{"formula": "3R-CuInO2", "xc": "r2SCANh", "computed electronic band gap [eV]": 1.43}
{"formula": "monoclinic HfSnS4", "sg": "C2/m, monoclinic", "case": "2D form, 1 ML", "xc": "LDA", "computed electronic band gap [eV]": 0.18}
{"formula": "MoFeGa", "sg": "I4mm", "case": "(100) surface, 7.1 Å film", "xc": "LDA", "remark": "doubtful", "computed electronic band gap [eV]": 0.00}
{"formula": "monoclinic ordered Hf0.5Zr0.5O2", "sg": "P2_1/m, monoclinic", "xc": "GGA-PBEsol", "computed electronic band gap [eV]": 4.22}
{"formula": "cubic ordered BeSe0.25S0.75", "sg": "P-43m, cubic", "xc": "optB88-vdW", "computed electronic band gap [eV]": 2.77}
{"formula": "2H-WS2", "case": "2D form, layer count 4", "xc": "revPBE", "computed electronic band gap [eV]": 1.18, "experiment": "WS2 (monolayer 1H, P63/mmc): optical gap = 2.1 eV (monolayer, 78 K, photoluminescence)"}
{"formula": "Ga3Al2AsSb4", "sg": "Imm2", "xc": "BLYP+D3(BJ)", "computed electronic band gap [eV]": 0.32}
{"formula": "orthorhombic ordered In0.6Al0.4Sb", "sg": "Imm2, orthorhombic", "xc": "r²SCAN", "computed electronic band gap [eV]": 0.53}
{"formula": "rhombohedral Sc2O3", "sg": "R-3c, rhombohedral", "xc": "HSE03", "computed electronic band gap [eV]": 5.76, "experiment": "Sc2O3 (cubic, Ia-3): band gap = 6.0 eV"}
{"formula": "In5GaP3As3", "sg": "P31m", "xc": "r²SCAN", "computed electronic band gap [eV]": 0.52}
{"formula": "tetragonal RuAl2", "sg": "I4/mmm, tetragonal", "xc": "rSCAN", "computed electronic band gap [eV]": 0.00, "experiment": "RuAl2 (Fddd): band gap = 0.3 eV (polycrystal, 95% dense, Arrhenius fit of resistivity above 500 K)"}
{"formula": "Co2GeSi", "sg": "P21", "case": "(100) surface, 17.9 Å film", "xc": "LDA", "computed electronic band gap [eV]": 0.00}